DFT results

V4AlC2P [P-6m2] by PBEsol => volume per atom 11.3 Å3/atom
aluminum monosulfide [Pnnm, no. 58] by r²SCAN => volume per atom 23.2 Å3/atom
NiTi2 [I4/mmm, no. 139] by r²SCAN => volume per atom 14.4 Å3/atom [experimental value: NiTi2 (Fd-3m): volume 15.11 Å³/atom (diffraction)]
Y6SbAs3Se2 [C2] by r²SCAN => density of states within about 0.4 eV of the Fermi energy 0.286 states/eV per atom, maximum phonon frequency at Γ (simulation cell) 216.4 cm-1, enthalpy of mixing ΔH_mix from the Immm end members Y3Sb2Se and Y3As2Se 11.40 meV atom⁻¹